* CuAc4HgGe2 (R-3m), on the lattice of LiAc4HgGe2: DFT-r2SCAN mean distance to the nearest neighbour 3.342 Å, mean distance from the Cu site to its 14 nearest neighbours 3.625 Å
* Te2MoO9 (P4/mmm, tetragonal): PET-OMat-S (machine-learned potential) lowest optical phonon at the zone centre (negative if imaginary) -326.8 cm⁻¹
* Ge2Ga2Te5 (P-3m1, trigonal), +2.4% biaxial strain in the (0001) plane: r2SCAN+rVV10 lattice constant a 4.188 Å, lattice constant c 16.31 Å, density 6.185 g/cm³, mean distance to the nearest neighbour 2.837 Å, shortest distance from Te to its first shell of neighbours 2.744 Å, longest distance from Te to its first shell of neighbours 3.097 Å
* Cd3Mn2Te5 (R-3m): DFT-PBEsol (remark: not the ground state; without LO-TO splitting) highest zone-center phonon frequency 166 cm⁻¹
* NiFe2 (Fm-3m, cubic): PET-OMat-S (machine-learned potential) volume 13.5 Å³ per atom
* NbN (Fm-3m): DFT-PBEsol density of states within about 0.2 eV of the Fermi level 0.479 states/eV per atom, shear modulus (Hill average) 136.9 GPa, Young's modulus (Hill average) 361.6 GPa, elastic constant C11 715.2 GPa, elastic constant C12 146.2 GPa, elastic constant C44 79.86 GPa [lab value: shear modulus = 165 GPa (Voigt average of elastic constants measured by neutron scattering), Young's modulus = 360 GPa (cubic, 298 K), C11 = 608 GPa (295 K, neutron scattering), C12 = 134 GPa (295 K, neutron scattering), C44 = 117 GPa (295 K, neutron scattering)]
* GaB2N2Sb (Cm, monoclinic), at 8 GPa: rVV10 lattice constant a 6.696 Å, lattice constant b 5.938 Å, lattice constant c 5.082 Å, density 4.548 g/cm³, mean distance to the nearest neighbour 1.603 Å, shortest distance from Ga to its first shell of neighbours 2.029 Å
* GaS (P63mc, hexagonal): r2SCAN+rVV10 computed band gap 1.80 eV [lab value: GaS (P63/mmc): band gap = 2.5 eV]
* ordered Sn0.25Si1.25Ge0.5C (R3, rhombohedral): mBJ hole mass (harmonic mean over directions) 0.433 m_e
* OsRuAs4 (P2/m, monoclinic), +1.5% uniaxial strain along [001]: DFT-PBE (remark: without LO-TO splitting) highest zone-center phonon frequency 296 cm⁻¹
* ordered W0.5Mo1.5N (Imm2, orthorhombic), -1.6% biaxial strain in the (100) plane: PET-OMat-S (machine-learned potential) volume 12.0 Å³ per atom
* cubic BaTiO3 (Pm-3m, cubic): GW (G₀W₀@PBE) computed smallest direct gap 3.164 eV [lab value: band gap = 3.41 eV (thermal gap from high-temperature equilibrium conductivity (above 600 C), conductivity minimum vs PO2)]